DFT-PBEsol predicts that a (100) film of Mg2LaSnGe (about 9 Å thick, with In for the outermost Mg) (remark: doubtful) has a near-Fermi-level density of states (DOS, window half-width ≈ 0.2 eV) of 0.530 states/eV per atom. DFT-r2SCAN gives tetragonal Mg₂PtSn(110) [No. 123] (thickness t = 6.6 Å) a workfunction of 4.11 eV. GAM predicts that tetragonal Ag₃CuAl₂ [No. 99] has a near-Fermi-level density of states (DOS, window half-width ≈ 0.2 eV) of 0.247 states/eV per atom. DFT-r2SCAN gives a neutral Ga vacancy in GaP [R-3m] (28-atom cell) a mean outward NN displacement Δr around the defect of 0.010 Å and a maximum host-atom displacement Δr_max of 0.496 Å. PET-OMat-S+D3(BJ) (machine-learned potential) predicts that strontium incorporated on the lanthanum sublattice (SrLa) in cubic LaCu₄In [No. 216] (substituted fraction x = 1/4) has a substitution energy of 0.59 eV. MACE-MPA-0 (machine-learned potential) predicts that monoclinic Co₂Ni₃Al₂ [No. 12] has a volume of 11.6 Å³/atom. PET-OMAD-S (machine-learned potential) gives a neutral gold monovacancy (VAu) in rhombohedral NiAu₃As₈ [No. 148] (vs. pure elements, 24 atoms/cell) a formation enthalpy of 1.63 eV. DFT-HSE06 gives triclinic Ga₆As₄PSb [No. 1] a ΔHf of -0.27 eV atom⁻¹. DFT-PBEsol predicts that Na3YCl6 [R-3] has a volume of 26.2 Å³/atom. When Na3YCl6 (P21/c) is measured, the volume is 25.23 Å³/atom (293 K, diffraction). DFT-r2SCAN gives bromine incorporated on the selenium sublattice (BrSe) (next to 1 Mo and 2 Re) in a sheet of TaMoReSe₆ (substituted fraction x = 1/18) a total magnetization of the cell of 1 Bohr magnetons and a largest local magnetic moment (spin contribution) of 0.396 Bohr magnetons. DFT (LDA) predicts that hexagonal Y₂ZrIr₃(101̄0) [No. 194] (thickness t = 4.9 Å) (remark: doubtful: it includes the strain energy of another functional's geometry) has a surface energy per unit area of 2.34 J/m². DFT-PBEsol predicts that calcium incorporated on the nickel sublattice (CaNi) in gamma-Ni₂SiO₄ (substituted fraction x = 1/16) has a total magnetization of the cell of 30 Bohr magnetons and a largest local magnetic moment (spin contribution) of 1.578 Bohr magnetons. optPBE-vdW gives the (10-11) surface of Nb3W2Mo2 [R-3m] (11.5 Å film) a near-Fermi-level density of states (DOS, window half-width ≈ 0.2 eV) of 0.875 states/eV per atom. PBEsol+DMFT gives selenium incorporated on the chlorine sublattice (SeCl) in trigonal KAgRuCl₆ [No. 149] (dopant: Se, 16.7%) a largest long-lived d-shell local moment in the paramagnetic state of 0.646 Bohr magnetons and a largest equal-time local magnetic moment of any d shell of 1.527 Bohr magnetons. DFT-r2SCAN predicts that sulfur incorporated on the selenium sublattice (SSe) in rhombohedral La₂PtSe [No. 166] (substituted fraction x = 1/7) has a cell length a of 4.208 Å, a c-axis length of 22.27 Å, a mean dopant-site bond length (CN = 6) of 3.103 Å and a relative change in volume per atom of -0.684 %. DFT-r2SCAN predicts that elpasolite Rb₂NaNiF₆ has a cell length a of 8.368 Å. Experiment gives Rb2NaNiF6 (Fm-3m) a = 8.37 Å (powder).